First-principles data

- Ba3InS4Cl (I4/mcm), on the r2SCAN+rVV10 structure: TASK calculated E_g (direct) 4.26 eV
- chalcopyrite copper aluminum diselenide, geometry: r2SCAN: PBE0 calculated E_g (direct) 2.93 eV [experimental value: band gap = 2.61 eV (diffuse reflectance)]